Calculated properties

Formula  Symmetry  Method  Remark  Result  experiment
Cr5B3  I4/mcm  HSEsol  -  unit-cell parameter a 5.405 Å; c-axis lattice parameter 9.926 Å  a = 5.46 Å (Cr5B3 type)
bixbyite In2O3  Ia-3  revPBE+D3  -  unit-cell parameter a 10.235 Å  a = 10.14 Å (cubic)
CdCl2-type CoCl2  R-3m  PBE  -  unit-cell parameter a 3.554 Å; c-axis lattice parameter 19.955 Å  a = 3.54 Å (CdCl2 type)
cadmoselite (cadmium selenide)  -  r2SCANh  -  unit-cell parameter a 4.335 Å; c-axis lattice parameter 7.062 Å  a = 6.05 Å
La2Zr2O7 (lanthanum zirconate)  Fd-3m  rVV10  -  unit-cell parameter a 10.905 Å  a = 10.793 Å (298 K)
TmPt3  Pm-3m  revTPSS  -  unit-cell parameter a 4.032 Å  a = 4.042 Å (ordered Cu3Au type)
Bi2MoO6  P21/c  HSE06+D3  D3 may have made this false  unit-cell parameter a 17.105 Å; lattice parameter b 22.308 Å; c-axis lattice parameter 5.544 Å; lattice parameter β 90.43 °  -
chalcopyrite manganese germanium diphosphide  -  PBEsol  -  unit-cell parameter a 5.454 Å; c-axis lattice parameter 10.367 Å  -
Sc2Al  P6_3/mmc  rev-vdW-DF2  -  unit-cell parameter a 4.870 Å; c-axis lattice parameter 6.107 Å  a = 4.888, c = 6.166 Å (Ni2In type, powder, X-ray diffraction)
baryte (barium sulfate)  -  B3LYP  -  unit-cell parameter a 8.981 Å; lattice parameter b 5.597 Å; c-axis lattice parameter 7.266 Å  a = 8.881 Å (synchrotron powder XRD, on the paper's own axes)
La4InSbS9  P41212  HSE06  -  unit-cell parameter a 10.355 Å; c-axis lattice parameter 28.294 Å  a = 10.273, c = 28.312 Å (293 K, diffraction)
xenotime ytterbium phosphate  -  HSE06+D3  -  unit-cell parameter a 6.790 Å; c-axis lattice parameter 5.942 Å  a = 6.809, c = 5.964 Å (diffraction)